Simulation summary

Compound & Symmetry & System & Functional & Remark & Result & observed \\
\hline
AlIn5P5As & P3m1, #156 & +2.4% uniaxial strain along [1-100] & HSE03 & - & calculated min. direct gap 1.009 eV & - \\
LiOH & P4/nmm, #129 & - & PBEsol+D3(BJ)-ATM & without LO-TO splitting & ω_max(Γ) 3732 cm^-1 & highest zone-centre phonon = 3678 cm⁻¹ (powder, infrared absorption) \\